Simulation summary

crystal & space group & system & method & remark & result & expt. \\
\hline
Cu2HfS3 & P21/m & - & PBEsol & - & K$_{0}$ 59 GPa & - \\
CaAgSeCl & R$\bar{3}$m, rhombohedral & (0001)-plane biaxial strain: +3% & HSE06+D3 & - & calculated energy band gap 2.6 eV & - \\
Y3GaAlN5 & I4mm & - & r2SCAN & without LO-TO splitting & top zone-centre optical mode 696 cm^-1 & - \\
orthorhombic IrRuPt2O8 & Immm & - & LDA & - & magnetic moment per atom 0.0 μB per atom & - \\
SrMgAl$_{4}$ & P6/mmm, hexagonal & uniaxial strain ε = -1% along [11$\bar{2}$0] & HISS & - & near-Fermi-level density of states (DOS, window half-width ≈ 0.2 eV) 0.378 states/eV per atom & - \\
high-pressure clinoenstatite (magnesium metasilicate) & - & pressurized to 2 GPa & DD-PBE0 & - & calculated direct band gap 8.779 eV & MgSiO3 (enstatite, Pbca) at ambient pressure: band gap = 8.8 eV (300 K, normal-incidence specular reflectance) \\
In4Al2N3Sb3 & P3m1 & - & vdW-DF2 & - & E$_{f}$ 0.1 eV/atom & - \\
rubidium magnesium chloride (RbMgCl$_{3}$) & Pm$\bar{3}$m, cubic & (110)-plane biaxial strain: +1% & PET-OMAD-S+D3(BJ) (machine-learned potential) & - & mean atomic volume 24 Å3/atom & unstrained RbMgCl3 (P63/mmc): volume = 25.54 Å³/atom (diffraction) \\